{"compound": "realgar (AsS)", "system": "+3.6% shear, axes [010] and [001]", "method": "r2SCAN+D3(BJ)", "calculated direct band gap [eV]": 1.997}
{"compound": "cubic LaAlO3", "space_group": "Pm-3m", "system": "-1.5% biaxial strain in the (110) plane", "method": "SCAN", "average volume per atom [Å³/atom]": 10.6, "experiment": "unstrained LaAlO3 (Pm-3m): volume 11.08 Å³/atom (diffraction)"}
{"compound": "Cd5Se2Te3", "space_group": "R-3m", "method": "PBE", "average volume per atom [Å³/atom]": 26.9}
{"compound": "Co3Pd", "space_group": "Imm2", "system": "spins ferromagnetic", "method": "PBE", "average volume per atom [Å³/atom]": 12.1}
{"compound": "Sn3Sb4", "space_group": "P63/m", "method": "PBEsol", "elastic constant C44 [GPa]": 13.08}
{"compound": "Ti3S2Se4", "space_group": "P3m1", "method": "HSE06", "calculated band gap E_g [eV]": 0.00}
{"compound": "BiNb2SbS4", "space_group": "P-3m1", "method": "PBE", "enthalpy of formation [eV atom⁻¹]": -0.83}
{"compound": "HfZrNbN3", "space_group": "Imm2", "system": "uniaxial strain ∥ [100]: +2%", "method": "PBEsol", "maximum first-shell Hf–neighbour separation r_max [angstrom]": 2.227, "average Poisson strain [%]": -0.553}
{"compound": "MnNi2Cl6", "system": "nanosheet", "method": "PBEsol", "largest atomic spin magnetic moment [Bohr magnetons]": 4.300}
{"compound": "Ga2Al2SnO8", "space_group": "C2/m", "system": "under biaxial strain of +1% in the (100) plane", "method": "PBEsol", "strain energy per atom [meV per atom]": 2.195, "avg. in-plane stress (+ = tension) [GPa]": 3.129}
{"compound": "LiAgP2S6", "space_group": "C2", "system": "under biaxial strain of -0.5% in the (010) plane", "method": "PBEsol", "remark": "doubtful", "reciprocal of the direction-averaged inverse hole effective mass [m_e]": 0.958}
{"compound": "CdZnSe2", "space_group": "P3m1", "system": "lattice parameters set to CdZnS2 values", "method": "HSE06@PBE", "calculated direct band gap [eV]": 1.910, "experiment": "unstrained CdZnSe2 (alloy, F-43m): band gap 2.1 eV (experimental value quoted from Adachi's 2009 compilation)"}